According to PBEsol, triclinic Cu$_{2}$ZnSnSSe$_{3}$ [P1, No. 1] has an atomic volume of 21.9 Å³ per atom.
At the PET-OMAD-S (machine-learned potential) level, hexagonal ScP [P$\bar{6}$m2, No. 187] shows an atomic volume of 19.1 Å³ per atom. As measured, ScP (Fm-3m) has a volume of 18.74 Å³/atom (diffraction).
At the r2SCAN level, PdPtSi2 [Pmc21] shows an atomic volume of 14.9 Å³ per atom.
At the PBEsol level, tetragonal SrSnHf$_{2}$O$_{6}$ [P4/mmm, No. 123] shows an atomic volume of 13.9 Å³ per atom.
According to r2SCAN, TiCu2Al [P4/mmm] (P4/mmm order with 67% unlike pairs) has an atomic volume of 13.7 Å³ per atom. In experiments on TiCu2Al (Fm-3m), the volume is 13.66 Å³/atom (diffraction).
At the EAM (force field) level, tetragonal Fe$_{5}$PtPd$_{3}$Ni [P4mm, No. 99] shows an atomic volume of 12.8 Å³ per atom.
At the EAM (force field) level, triclinic Fe$_{10}$CoNi [P$\bar{1}$, No. 2] shows an atomic volume of 11.6 Å³ per atom.
According to SevenNet-0 (machine-learned potential), orthorhombic Ir$_{2}$Ta [Pnma, No. 62] has an atomic volume of 15.7 Å³ per atom.
At the r2SCAN level, orthorhombic CsPbBr$_{3}$ shows an atomic volume of 38.5 Å³ per atom. Experiment gives it a volume of 39.83 Å³/atom (diffraction).
At the r2SCAN-L level, tetragonal TiRh shows an atomic volume of 14.9 Å³ per atom. Experimentally, TiRh (P4/mmm) has a volume of 14.60 Å³/atom (diffraction).
According to r2SCAN, orthorhombic AuPbBi [Fddd, No. 70] has an atomic volume of 26.5 Å³ per atom.
At the PBEsol level, orthorhombic Li$_{3}$UO$_{4}$ [Pmmm, No. 47] shows an atomic volume of 11.3 Å³ per atom.
At the MACE-MPA-0 (machine-learned potential) level, MnFe4Co2Ni [I4/mmm] shows an atomic volume of 11.5 Å³ per atom.
At the PET-OMat-S (machine-learned potential) level, cubic MoPtPdCu [F$\bar{4}$3m, No. 216] shows an atomic volume of 14.9 Å³ per atom.
According to PBEsol, SiC [P-4m2] has an atomic volume of 10.5 Å³ per atom. In experiments on SiC (24-layer polytype, R3m), the volume is 10.37 Å³/atom (diffraction).
At the SevenNet-0 (machine-learned potential) level, rhombohedral WPtNi$_{2}$Al$_{4}$ [R3m, No. 160] shows an atomic volume of 13.5 Å³ per atom.
According to r2SCAN+SOC, rhombohedral Lu$_{4}$AuCu$_{2}$Ga [R$\bar{3}$m, No. 166] has an atomic volume of 20.1 Å³ per atom.
According to HSE06+D3, triclinic C$_{6}$H$_{10}$Cl$_{4}$N$_{4}$Pt [P$\bar{1}$, No. 2] (P = 6 GPa) has an atomic volume of 10.1 Å³ per atom. Measurements on C6H10Cl4N4Pt (P-1) at ambient pressure find a volume of 12.15 Å³/atom (293 K, diffraction).
According to PBEsol, tetragonal HgCoC$_{4}$N$_{4}$Se$_{4}$ [I$\bar{4}$, No. 82] has an atomic volume of 21.6 Å³ per atom. In experiments on HgCoC4N4Se4 (I-4), the volume is 21.00 Å³/atom (213 K, diffraction).
According to r2SCAN+D3(BJ), trigonal NbSn$_{2}$S$_{2}$Se$_{4}$ [P3m1, No. 156] (-2.4% (0001) biaxial strain) has an atomic volume of 23.0 Å³ per atom.
At the r2SCAN level, tetragonal MoPt$_{3}$Cu$_{2}$ [P4/mmm, No. 123] (+1% (001) biaxial strain) shows an atomic volume of 14.1 Å³ per atom.
At the PBEsol level, orthorhombic Au$_{3}$Cu [Pmmn, No. 59] (+0.8% (001) biaxial strain) shows an atomic volume of 15.8 Å³ per atom. Measurements on unstrained Au3Cu (Pm-3m) find a volume of 15.58 Å³/atom (diffraction).
At the vdW-DF3-opt2 level, monoclinic Te$_{3}$Se$_{4}$ [C2/m, No. 12] (P = 4.5 GPa) (remark: doubtful: it relaxed to a cell whose proportions differ from the given one's by over 8%) shows an atomic volume of 25.3 Å³ per atom.
According to SevenNet-l3i5 (machine-learned potential), Ge10Sn3SiC2 [Cm] (+1.2% uniaxial strain along [010]) has an atomic volume of 22.5 Å³ per atom.
According to HSE06, hexagonal CsPbSiO$_{3}$F [P$\bar{6}$m2, No. 187] has an atomic volume of 20.5 Å³ per atom.
According to MACE-MPA-0+D3(BJ) (machine-learned potential), monoclinic Mg$_{4}$MnCd$_{3}$S$_{4}$Te$_{4}$ [Cm, No. 8] (uniaxial strain ε = +3% along [010]) has an atomic volume of 28.4 Å³ per atom.
At the PBEsol level, Sr2Ga2Bi [Cmmm] shows an atomic volume of 28.4 Å³ per atom.
According to r2SCAN+rVV10, rhombohedral CGa$_{4}$Cl$_{6}$O [R3m, No. 160] has an atomic volume of 24.8 Å³ per atom.
According to PBEsol, orthorhombic Ca$_{2}$Co$_{2}$SiN [Immm, No. 71] has an atomic volume of 16.2 Å³ per atom.
At the HSE06 level, YKCs2Br6 [P4/mmm] (P4/mmm ordered phase, 33% dissimilar pairs) shows an atomic volume of 42.2 Å³ per atom.
According to MACE-MPA-0 (machine-learned potential), cubic SrCaOsH$_{6}$ [F$\bar{4}$3m, No. 216] has an atomic volume of 11.6 Å³ per atom.
According to PBEsol, monoclinic In$_{2}$HgTe$_{2}$ [P2$_{1}$/m, No. 11] has an atomic volume of 29.5 Å³ per atom.